First-principles data

formula & symmetry & functional & remark & result & experiment \\
\hline
Cu2InAlSe2S2 & P1 & DFT (r2SCAN) & - & atomic volume 21.3 A^3/atom & - \\
rocksalt MgS & - & AFQMC on cohesion (with the RPA's size correction) & - & AFQMC atomization energy per atom 4.02 eV atom⁻¹; fraction of the cohesive energy due to electron correlation 31 % & cohesive energy 185 kcal/mol (298 K) \\
Fe2Al3Si3 & P21/c & DFT (r2SCAN) & - & crystallographic density D$_{x}$ 4.43 g/cm^3; decomposition energy (negative if stable) 15 meV per atom; cohesive energy E$_{c}$ 4.48 eV atom⁻¹; electronic DOS g(E$_{F}$) 0.24 per eV per atom & - \\
Li$_{2}$SrSnSe$_{4}$ & I$\bar{4}$2m, #121 & r2SCAN+rVV10 & - & net magnetization 0.00 Bohr magnetons per atom & - \\
Cs$_{6}$InAs$_{3}$ & P2$_{1}$/m, #11 & r2SCAN+rVV10 & - & crystallographic density D$_{x}$ 4.84 g/cm^3; decomposition energy (negative if stable) -53 meV per atom; cohesive energy E$_{c}$ 2.26 eV atom⁻¹ & - \\
LiCdCl$_{3}$ & C2/m, #12 & DFT (r2SCAN) & - & crystallographic density D$_{x}$ 3.31 g/cm^3; decomposition energy (negative if stable) 27 meV per atom; cohesive energy E$_{c}$ 2.94 eV atom⁻¹ & - \\
(CH$_{6}$N$_{3}$)(N$_{3}$O$_{4}$) & P$\bar{1}$, #2 & r2SCAN+rVV10 & - & enthalpy of formation -0.28 eV atom⁻¹ & - \\
Al2Si2O5(OH)4 & P1 & the RPA on the volume (on r2SCAN's orbitals) & - & volume in the random-phase approximation 9.74 A^3/atom & volume 9.67 Å³/atom (2 K, diffraction) \\
α-MoTe$_{2}$ & - & hybrid DFT (HSE06) & - & calculated band gap 1.19 eV & band gap 0.94 eV (room-temperature photoluminescence) \\
Mn$_{13}$Fe$_{3}$ (001) & Amm2, #38 & DFT (r2SCAN) & - & E$_{surf}$ 1.88 J/m² & - \\
Y$_{3}$RuIn & Pm$\bar{3}$m, #221 & DFT (r2SCAN) & - & atomic volume 29.4 A^3/atom & - \\
LaMoO$_{3}$ & Pnma, #62 & hybrid DFT (HSE06) & - & calculated band gap 2.59 eV & - \\
TiV$_{2}$C$_{3}$ & C2/m, #12 & DFT (r2SCAN) & - & crystallographic density D$_{x}$ 5.55 g/cm^3; decomposition energy (negative if stable) 44 meV per atom; cohesive energy E$_{c}$ 6.83 eV atom⁻¹; electronic DOS g(E$_{F}$) 0.46 per eV per atom & - \\
Mg2Al2S5 & P-3m1 & r2SCAN+rVV10 & - & enthalpy of formation -1.45 eV atom⁻¹ & - \\
Li$_{2}$FeTiO$_{4}$ & Cm, #8 & DFT (r2SCAN) & - & crystallographic density D$_{x}$ 4.24 g/cm^3; decomposition energy (negative if stable) 61 meV per atom; cohesive energy E$_{c}$ 5.43 eV atom⁻¹ & - \\
chalcopyrite CuAlS$_{2}$ & I$\bar{4}$2d, #122 & DFT (r2SCAN) & - & crystallographic density D$_{x}$ 3.50 g/cm^3; decomposition energy (negative if stable) -62 meV per atom; cohesive energy E$_{c}$ 4.32 eV atom⁻¹ & density 3.45 g/cm³ \\
ScAu$_{2}$ (110) & I4/mmm, #139 & DFT (r2SCAN) & - & E$_{surf}$ 1.20 J/m² & - \\
HfCoGe (210) & Pnma, #62 & DFT (r2SCAN) & - & WF 4.36 eV & - \\
Cs2CuTaSe4 & Fddd & HSE06 with spin-orbit coupling & - & calculated band gap 2.83 eV & - \\
BeB12C2 & R-3m & DFT (r2SCAN) & - & enthalpy of formation -0.06 eV atom⁻¹ & - \\
CdBeO$_{2}$ (110) & I$\bar{4}$2d, #122 & DFT (r2SCAN) & - & E$_{surf}$ 1.08 J/m² & - \\
AgPbF$_{6}$ & P$\bar{1}$, #2 & r2SCANh & - & net magnetization 0.00 Bohr magnetons per atom & - \\
ScCo2 & Fd-3m & r2SCAN+DMFT at 600 K with a fixed double counting, paramagnetic & - & gap in the paramagnetic DMFT spectral function 0.0 eV & band gap 0 eV (MgCu2 type, a metal, no gap) \\
Li$_{3}$Ni$_{4}$SbO$_{8}$ & I4/mmm, #139 & hybrid DFT (HSE06) & - & crystallographic density D$_{x}$ 5.73 g/cm^3; decomposition energy (negative if stable) 57 meV per atom & - \\
Mg8ZnN6 & Fmmm & DFT (r2SCAN) & - & compression modulus 86 GPa & - \\
HfNb2B4 & Immm & DFT (r2SCAN) & - & compression modulus 268 GPa & - \\
Pb$_{2}$SiSe$_{4}$ (11$\bar{1}$) & P2$_{1}$/c, #14 & r2SCAN+rVV10 & perhaps lowered by a distortion & E$_{surf}$ 0.36 J/m² & - \\
CaZn2N2 & P-3m1 & r2SCAN, harmonic & - & lowest zone-centre optical mode frequency calculated with r2SCAN (negative if imaginary) 154 1/cm; frequency of the top phonon branch at Γ at the r2SCAN level, ignoring LO-TO splitting 463 1/cm; softest cell-doubling zone-boundary phonon in r2SCAN (imaginary frequencies given as negative) 93 1/cm; r2SCAN most negative phonon frequency (0 if no imaginary modes) 0 1/cm; ω$_{max}$ (r2SCAN) 573 1/cm; mode-averaged phonon frequency ω$_{avg}$ from the r2SCAN meta-GGA 290 1/cm & - \\
SrCuSeF & P4/nmm, #129 & DFT (r2SCAN) & - & crystallographic density D$_{x}$ 5.70 g/cm^3; decomposition energy (negative if stable) -14 meV per atom; cohesive energy E$_{c}$ 4.53 eV atom⁻¹ & - \\
DyGaO$_{3}$ & Pnma, #62 & GW (G₀W₀@r2SCAN) & 4f levels left out & calculated band gap 6.43 eV & - \\
CaIn2Cl4 & Pbam & GW (G₀W₀@r2SCAN) & - & calculated band gap 4.22 eV & - \\
InSiSe3 & P-31m & DFT (r2SCAN) & - & shear elastic modulus 14 GPa; E 35 GPa & - \\